First-principles data

In experiments on unstrained RbAu (Pm-3m), the volume is 34.41 Å³/atom (293 K, diffraction).
Q: What does PBEsol give for rubidium auride (RbAu) (Pm-3m, No. 221) (-1.5% equibiaxial strain in (001))?
A: The cell volume per atom is 32.1 Å^3/atom.

Task: estimate the SevenNet-0 (machine-learned potential) result for CuBiC2O6 (R-3).
Answer: cell volume per atom 11.6 Å^3/atom

Q: What does PBE give for K2AgLuCl6 (Fm-3m, No. 225)?
A: The cell volume per atom is 29.9 Å^3/atom.

Task: estimate the PBEsol result for Li2TiWO6 (R3) (at 3 GPa).
Answer: cell volume per atom 10.1 Å^3/atom

Q: What does r2SCAN give for ordered In0.2Al0.8Sb (R3m, No. 160)?
A: The cell volume per atom is 30.6 Å^3/atom.

When Rb3Au3Sb2 (R-3m) is measured, the volume is 32.49 Å³/atom (diffraction).
Q: What does PBEsol+D3(BJ) give for Rb3Au3Sb2 (R-3m, No. 166)?
A: The cell volume per atom is 28.8 Å^3/atom.

Task: estimate the LDA result for ordered In0.5Al0.5Bi (P-4m2, No. 115) (+0.8% equibiaxial strain in (001)).
Answer: cell volume per atom 34.3 Å^3/atom

Task: estimate the r2SCAN result for BaSrIrO4 (I4mm).
Answer: cell volume per atom 14.7 Å^3/atom

Task: estimate the PBE+D3 result for AuLiTe4 (P2/c, No. 13).
Answer: cell volume per atom 28.2 Å^3/atom

Q: What does PET-OMAD-S (machine-learned potential) give for ordered Ta0.25Nb0.75P (C2, No. 5) (+1.5% equibiaxial strain in (010))?
A: The cell volume per atom is 15.8 Å^3/atom.

Q: What does PBEsol give for In2Ga2PAs2Sb (Pmm2) (+1.6% uniaxial strain along [001])?
A: The cell volume per atom is 26.2 Å^3/atom.

Q: What does PET-MAD-S 1.6 (machine-learned potential) give for CSi3 (P-4m2, No. 115)?
A: The cell volume per atom is 14.5 Å^3/atom.

Q: What does GFN1-xTB (tight binding) give for ordered Ge0.7Si0.3 (R3m, No. 160)?
A: The cell volume per atom is 23.6 Å^3/atom.

Task: estimate the PBE result for ordered In0.75Al0.25N (C2/m, No. 12).
Answer: cell volume per atom 11.9 Å^3/atom

Task: estimate the GFN1-xTB (tight binding) result for AlP (P-6m2).
Answer: cell volume per atom 18.1 Å^3/atom

Task: estimate the LDA result for MgZnCu (Imma) (+2.4% uniaxial strain along [100]).
Answer: cell volume per atom 14.2 Å^3/atom

Q: What does PBEsol give for LaYH6O6 (P-6, No. 174) (-1.2% equibiaxial strain in (0001))?
A: The cell volume per atom is 9.0 Å^3/atom.

Task: estimate the vdW-DF-C09 result for Ca3AsSb (Pm-3m, No. 221).
Answer: cell volume per atom 31.7 Å^3/atom

Task: estimate the PET-OMAD-S (machine-learned potential) result for ordered Hf0.5Zr0.5O2 (Pc, No. 7) (+1.6% equibiaxial strain in (001)).
Answer: cell volume per atom 11.3 Å^3/atom

Q: What does r2SCAN give for InGaC3N6 (R3c)?
A: The cell volume per atom is 12.7 Å^3/atom.

Task: estimate the PET-OMat-S (machine-learned potential) result for ordered Sn0.5Ge0.25Si0.25 (Cm, No. 8) (uniaxial strain ∥ [100]: -0.8%).
Answer: cell volume per atom 28.7 Å^3/atom

As measured, unstrained PbSO3 (P21/m) has a volume of 14.77 Å³/atom (diffraction).
Q: What does PET-OMat-S (machine-learned potential) give for PbSO3 (P21/m) (+2% uniaxial strain along [001])?
A: The cell volume per atom is 15.6 Å^3/atom.

Q: What does PBE give for Ti2CN (P4/mmm) (+0.5% biaxial strain in the (100) plane)?
A: The cell volume per atom is 9.9 Å^3/atom.

Task: estimate the rigid-ion Morse (force field) result for ordered Mg0.5Zn0.5O (Cm, No. 8) (ordered, space group Cm, 56% unlike pairs).
Answer: cell volume per atom 11.8 Å^3/atom